First-principles data

orthorhombic La2 Se3 [Fddd] by GGA-PBEsol => calculated Eg 1.79 eV; vs experiment: La2 Se3 (I-43d): band gap = 2.3 eV
monoclinic F6 Li1 V1 [C2/m], under uniaxial strain of +1.2% in the [001] direction by GGA-PBEsol => lowest ω_opt(Γ) (< 0 if imaginary) 10.63 cm⁻¹, average high-frequency dielectric constant 2.401, static refractive index n(0) averaged over directions 1.550
rock-salt ZnO by DFT-LDA => mean atomic volume 9.3 Å³/atom; vs experiment: ZnO (P63mc): volume = 11.90 Å³/atom (293 K, diffraction)
cubic S2 Zr1 [Fd3̄m] by PET-OMAD-S (machine-learned potential) => formation enthalpy -1.58 eV per atom; vs experiment: S2 Zr1 (α, P-3m1): formation enthalpy = -577.39 kJ/mol (298 K)
cubic V [Pm3̄n] by GGA-PBEsol => mean atomic volume 13.2 Å³/atom; vs experiment: V (Im-3m): volume = 13.85 Å³/atom (diffraction)
InGaP2 [Cm] by r²SCAN+D4 => mean atomic volume 22.7 Å³/atom
C54 TiSi₂ [Fddd], +2.4% strain along the [001] axis, no transverse cell relaxation by GGA-PBEsol => near-Fermi-level density of states (DOS, window half-width ≈ 0.2 eV) 0.387 states/eV per atom, direction-averaged Drude plasma frequency 5.071 eV, ρ0λ averaged over transport directions 12.01 10⁻¹⁶ Ω m², uniaxial stress (tension positive) 9.226 GPa; vs experiment: unstrained TiSi2 (Fddd): plasma energy = 4.2 eV (Drude fit to optical constants)
CdHg2ZnTe4 [I-4] by r2SCAN meta-GGA => mean atomic volume 33.5 Å³/atom
MnCr2S4 [P-1] by DFT-LDA => maximum site-projected spin moment 4.067 μ_B; vs experiment: MnCr2S4 (Fd-3m): ordered moment = 4.7 μB (powder, for Mn, 4.2 K, neutron diffraction)
Pd2CuIn [P4/mmm] by PET-OMat-S (machine-learned potential) => lowest ω_opt(Γ) (< 0 if imaginary) 102.8 cm⁻¹
rhombohedral As1 Ga1 In4 Sb4 [R3m] by BLYP => near-Fermi-level density of states (DOS, window half-width ≈ 0.2 eV) 0.054 states/eV per atom
SrMg2PAs [P3m1] by r2SCAN meta-GGA => electron effective mass m* 0.39 m_e
monoclinic Pb1 Si5 [C2/m], biaxially strained by +1.2% in the (001) plane by r2SCAN meta-GGA => maximum distance from Pb to its first-shell neighbors 2.667 angstrom, out-of-plane strain normal to (001) -0.553 %
rhombohedral C2 Cd1 Ni1 O6 [R3̄] by HSE06 hybrid DFT => mean atomic volume 10.3 Å³/atom
monoclinic Nb1 Pt3 Ru6 Ta2 [C2/m], under an applied pressure of 6 GPa by SevenNet-0 (machine-learned potential) => lowest ω_opt(Γ) (< 0 if imaginary) 59.22 cm⁻¹
tetragonal Br4 Cu2 Zn1 [P4̄2m] by OFR2 => formation enthalpy -0.70 eV per atom
tetragonal Ag1 Au1 Sn1 [P4/nmm] by PET-OMAD-S (machine-learned potential) => Hill shear modulus 10.29 GPa, Hill-averaged Young's modulus 29.72 GPa, elastic stiffness coefficient c11 95.97 GPa, elastic stiffness coefficient c12 95.21 GPa, elastic stiffness coefficient c13 74.63 GPa, elastic stiffness coefficient c33 120.9 GPa
In2TaNbO8 [P2], +1.5% biaxial strain in the (010) plane by HSE06 hybrid DFT => calculated Eg 4.86 eV
tetragonal Cu2 La1 Lu1 O2 Te2 [P4mm] by HSE06 hybrid DFT => mean atomic volume 19.4 Å³/atom
orthorhombic Ga1 V1 [Cmcm], biaxially strained by +0.75% in the (001) plane by CHGNet 0.3.0 (machine-learned potential) => lowest ω_opt(Γ) (< 0 if imaginary) 54.79 cm⁻¹
SrMg6In2 [P4/mmm] by HSE06 hybrid DFT => calculated Eg 0.00 eV
tetragonal Al1 Pt2 Rh1 [P4/mmm] by optPBE-vdW => lowest ω_opt(Γ) (< 0 if imaginary) 84.60 cm⁻¹
LaPtBN [P4/nmm] by GGA-PBEsol (remark: doubtful) => electrical resistivity at 300 K 25.5 μΩ·cm
In4AuSb2As3 [Imm2] by DFT-LDA => calculated Eg 0.00 eV
tetragonal Ca1 Ir2 Zr1 [P4/mmm] by HSE12 (remark: without LO-TO splitting) => top zone-centre optical mode 271 cm⁻¹
tetragonal Al5 Ru1 Ti1 [P4/mmm] by GGA-PBEsol => near-Fermi-level density of states (DOS, window half-width ≈ 0.2 eV) 0.420 states/eV per atom, Hill shear modulus 69.25 GPa, Hill-averaged Young's modulus 174.4 GPa, elastic stiffness coefficient c11 220.6 GPa, elastic stiffness coefficient c12 51.18 GPa, elastic stiffness coefficient c13 82.92 GPa
hexagonal As1 Au2 P1 Sr2 [P6̄m2] by WC => formation enthalpy -0.94 eV per atom
HfZr2TiO8 [Pm], +1% biaxial strain in the (001) plane by DSH => calculated minimum direct band gap 7.420 eV
Cd2SeS [P-4m2], 2 + 2 superlattice by r2SCAN meta-GGA => density 5.151 g/cc, ⟨dNN⟩ 2.590 angstrom, a-axis lattice constant 4.251 angstrom, c-axis length 11.98 angstrom, average bond length from S to its 4 closest atoms 2.557 angstrom, average bond length from Se to its 4 closest atoms 2.645 angstrom
trigonal Al3 Ga2 In1 N6 [P3m1] by r2SCAN meta-GGA => density 5.026 g/cc, ⟨dNN⟩ 1.922 angstrom, a-axis lattice constant 3.195 angstrom, c-axis length 15.66 angstrom, average distance from the N site to its 4 nearest neighbors 1.960 angstrom
rhombohedral Al2 In3 P1 Sb4 [R3m] by PET-OMat-S (machine-learned potential) => mean atomic volume 31.8 Å³/atom
monoclinic Ge2 Si3 Sn3 [Cm] by GGA-PBEsol => Hill shear modulus 37.47 GPa, Hill-averaged Young's modulus 93.56 GPa, highest zone-center phonon frequency of the computed cell 371.8 cm⁻¹, mixing enthalpy with respect to Cm Ge₅Si₃ and Cm Sn₅Si₃ 27.12 meV/atom, VRH Poisson's ratio 0.248, HV (empirical estimate) 5.658 GPa